{"compound": "ZB indium monophosphide", "method": "DFT-PBEsol", "calculated lowest direct band-gap energy E_dir [eV]": 0.591, "measured": "band gap 1.34 eV (zinc blende, 300 K)"}
{"compound": "AlIn2P2As", "space_group": "P3m1, #156", "method": "HSE06@PBE", "calculated lowest direct band-gap energy E_dir [eV]": 1.505}
{"compound": "Tl3BrI2", "space_group": "P4/mmm, #123", "method": "HSE06@PBE", "calculated lowest direct band-gap energy E_dir [eV]": 2.243}
{"compound": "SnGe2O6", "space_group": "C2, #5", "method": "GW (G₀W₀@PBE)", "calculated lowest direct band-gap energy E_dir [eV]": 4.743}
{"compound": "cubic perovskite thallium cadmium trichloride", "method": "r2SCAN+rVV10", "calculated lowest direct band-gap energy E_dir [eV]": 3.516}
{"compound": "ordered AlP0.25As0.75", "space_group": "Cm, #8", "method": "HSE06+D3(BJ)", "calculated lowest direct band-gap energy E_dir [eV]": 2.463}
{"compound": "Pb2ZrTiO6 (lead zirconate titanate 50/50)", "space_group": "I4mm, #107", "method": "HSEsol", "calculated lowest direct band-gap energy E_dir [eV]": 3.708}
{"compound": "Bi3SbSeTe5", "space_group": "Cm, #8", "system": "+1% isotropic strain within the (100) plane", "method": "PBE+D3", "remark": "doubtful: the gap is so narrow that the bands may be crossed or inverted", "calculated lowest direct band-gap energy E_dir [eV]": 0.088}
{"compound": "SiZrO4", "space_group": "P-4m2, #115", "method": "TPSS", "calculated lowest direct band-gap energy E_dir [eV]": 2.468}
{"compound": "SiO2 (silicon(IV) oxide)", "space_group": "Cc, #9", "system": "-2.4% [010] uniaxial strain", "method": "HSE06@PBE", "calculated lowest direct band-gap energy E_dir [eV]": 7.597, "measured": "unstrained SiO2 (P42/mnm): optical gap 8.75 eV (single crystal, 290 K, optical absorption threshold)"}
{"compound": "ordered Ga0.5Al0.5N", "space_group": "C2/m, #12", "system": "using the ScAlN2 cell parameters", "method": "HSEsol", "calculated lowest direct band-gap energy E_dir [eV]": 2.566}
{"compound": "In2Cu2SSe3", "space_group": "C2, #5", "method": "DFT-r2SCAN", "remark": "doubtful: the gap is so narrow that the bands may be crossed or inverted", "calculated lowest direct band-gap energy E_dir [eV]": 0.053, "measured": "CuInSe1.5S0.5 (alloy, I-42d): band gap 1.1 eV (film, 295 K, optical transmission)"}
{"compound": "Sc4Bi2SeTe8", "space_group": "Cm, #8", "method": "r2SCAN+rVV10", "calculated lowest direct band-gap energy E_dir [eV]": 0.892}
{"compound": "TiSiO4 (titanium orthosilicate)", "space_group": "Cc, #9", "method": "DFT-HSE06", "calculated lowest direct band-gap energy E_dir [eV]": 5.569}
{"compound": "α-caesium lead bromide", "method": "DFT (LDA)", "calculated lowest direct band-gap energy E_dir [eV]": 1.093}
{"compound": "AlBN2", "space_group": "P3m1, #156", "system": "P = 20 GPa", "method": "DFT-PBEsol", "calculated lowest direct band-gap energy E_dir [eV]": 4.840}
{"compound": "Cs4As3Cl3", "space_group": "Cm", "system": "+2% biaxial strain in the (001) plane, other dimensions held", "method": "HSE06@PBE", "calculated lowest direct band-gap energy E_dir [eV]": 1.032}
{"compound": "vacancy-ordered double perovskite Rb2SnCl6", "space_group": "Fm-3m", "method": "r2SCAN0", "calculated lowest direct band-gap energy E_dir [eV]": 4.902, "measured": "optical gap 4.42 eV (powder, diffuse reflectance)"}
{"compound": "lead aluminum zirconium oxide PbAl2ZrO6", "space_group": "I-42m, #121", "system": "P = 20 GPa", "method": "HSE06@PBE", "calculated lowest direct band-gap energy E_dir [eV]": 3.851}
{"compound": "Ba3HfTi2O9", "space_group": "P4/mmm", "system": "+2.25% shear strain between [100] and [001]", "method": "DFT-r2SCAN", "calculated lowest direct band-gap energy E_dir [eV]": 2.290}
{"compound": "SnSe (stannous selenide)", "system": "2D slab", "method": "PW91", "remark": "doubtful: the cell's symmetry or starting geometry may have kept it from a lower structure", "calculated lowest direct band-gap energy E_dir [eV]": 0.774}
{"compound": "PtS2 (platinum disulphide)", "space_group": "P-3m1, #164", "system": "-1.6% [1-100] uniaxial strain", "method": "PBE0", "calculated lowest direct band-gap energy E_dir [eV]": 1.979}
{"compound": "PbHfO3", "space_group": "Pm-3m", "system": "on the lattice of PbTiO3", "method": "LAK", "calculated lowest direct band-gap energy E_dir [eV]": 3.235, "measured": "unstrained PbHfO3 (perovskite, Pbam): band gap 3.4 eV (optical measurement)"}
{"compound": "sodium tin nitride NaSnN", "space_group": "P6_3mc, #186", "method": "HSE06@PBE", "calculated lowest direct band-gap energy E_dir [eV]": 2.100}
{"compound": "B20 ruthenium monosilicide", "method": "GW (G₀W₀@PBE)", "remark": "doubtful: the step to a band edge, which was taken from another method's bands, may not hold here", "calculated lowest direct band-gap energy E_dir [eV]": 0.423, "measured": "band gap 0.31 eV (activated resistivity)"}
{"compound": "magnesium cadmium zinc oxide Mg2CdZnO4", "space_group": "P4/mmm, #123", "system": "-3% isotropic strain within the (001) plane", "method": "DFT-HSE06", "calculated lowest direct band-gap energy E_dir [eV]": 4.089}
{"compound": "HfS2 (hafnium(IV) sulfide)", "system": "2D slab, using the TiS2 cell parameters", "method": "HSEsol", "calculated lowest direct band-gap energy E_dir [eV]": 2.239}
{"compound": "ordered Zr0.25Ti0.75O2", "space_group": "C222, #21", "method": "rSCAN", "calculated lowest direct band-gap energy E_dir [eV]": 2.618}
{"compound": "BiSnSbTe4", "system": "2D slab, +2% in-plane biaxial strain", "method": "HSE06@PBE", "calculated lowest direct band-gap energy E_dir [eV]": 1.009}
{"compound": "diamond-cubic Ge", "space_group": "Fd-3m", "method": "PBEsol0", "calculated lowest direct band-gap energy E_dir [eV]": 0.716}
{"compound": "Ge4S2SeTe", "space_group": "Cm, #8", "system": "under uniaxial strain of +3% in the [001] direction, other dimensions fixed", "method": "HSE06@PBE", "calculated lowest direct band-gap energy E_dir [eV]": 0.651}
{"compound": "HgSbSeS2", "system": "sheet, +3.2% biaxial strain in its plane", "method": "HSE06@PBE", "calculated lowest direct band-gap energy E_dir [eV]": 2.104}